formula, symmetry, system, theory, work function [eV], measured
Fe7Zn intermetallic, "I4/mmm, No. 139", "(001) slab, terminated by FeZn over 2 Fe", r²SCAN, 3.9, -
calcium iron arsenide CaFe2As2, "I4/mmm, No. 139", "(001) slab, terminated by Ca over As", r²SCAN, 2.9, "work function = 2.7 eV (122-type iron arsenide, (001) face, photoemission spectroscopy)"
LaRh3 intermetallic, "R-3m, No. 166", "(10-11) slab, terminated by Rh over La", r²SCAN, 3.2, -
tungsten molybdenum iron boride WMoFeB2, "Imm2, No. 44", "(112) slab, terminated by B over W", r²SCAN, 4.9, -
YPd2Bi, Fm-3m, "(110) surface, ending in YPd2Bi over YPd2Bi", r²SCAN, 3.7, -
Ti3TaC4, Pm-3m, "(100) surface, ending in TiTaC2 over Ti2C2", r²SCAN, 3.9, -
(112) Sr2Cu3O4Cl2 surface, "I4/mmm, No. 139", terminated by Sr over CuO2Cl2, r²SCAN, 3.4, -
LaPd5 intermetallic, "P6/mmm, No. 191", "(10-10) slab, terminated by Pd over 2 Pd", r²SCAN, 5.2, -
barium oxide Ba3O, "Cmme, No. 67", "(010) slab, terminated by half a plane of Ba over Ba and O", r2SCAN+rVV10, 2.3, -
(100) Heusler Co2FeSi surface, -, terminated by 2 Co over FeSi, r²SCAN, 4.2, -
Y2Ni2Ga, Immm, "(101) surface, ending in Y over 2 Ni", r²SCAN, 2.6, -
yttrium nickel arsenide Y2NiAs2, "P6_3/mmc, No. 194", "(0001) slab, terminated by Y over As", r²SCAN, 3.9, -